* SnSiO4 in C222_1, No. 20: r2SCAN meta-GGA bulk modulus B0 11 GPa
* hexagonal zinc telluride in P6_3mc, No. 186: PET-MAD-S 1.6+D3(BJ) (machine-learned potential) bulk modulus B0 50 GPa [expt.: ZnTe (F-43m): bulk modulus = 51 GPa]
* RuNiSi2 in P4/mmm: SevenNet-l3i5 (machine-learned potential) bulk modulus B0 250 GPa
* indium aluminum selenide InAlSe3 in Cm, No. 8: SevenNet-l3i5+D3(BJ) (machine-learned potential) bulk modulus B0 51 GPa
* titanium niobium nitride Ti3Nb2N5 in R-3m, No. 166: SevenNet-0 (machine-learned potential) bulk modulus B0 269 GPa
* Al4TeSe2S in P3m1, No. 156: PET-OMat-S+D3(BJ) (machine-learned potential) bulk modulus B0 29 GPa
* yttrium magnesium bismuth antimonide YMgBiSb in P4/nmm, No. 129: PET-OMat-S (machine-learned potential) bulk modulus B0 45 GPa
* ZnZrO3 (zinc zirconate) in R3c, No. 161: rigid-ion Morse (force field) bulk modulus B0 180 GPa